Simulation summary

1. LaHfNO2 (Pmma, No. 51), constrained to the LaTiNO2 lattice: DFT-PBEsol calculated bandgap energy 1.22 eV; vs measured: unstrained LaHfNO2 (Pnma): band gap 3.35 eV
2. Sn4S5Se3, sheet, +4.8% biaxial strain in its plane: HSE06@PBE calculated bandgap energy 1.87 eV
3. Sr2ZrTiO6 (I4/m): DFT-HSE06 calculated bandgap energy 4.25 eV
4. Cd2SSe (P3m1, No. 156), uniaxially strained by +1.5% along [11-20]: PBE0@PBE calculated bandgap energy 2.30 eV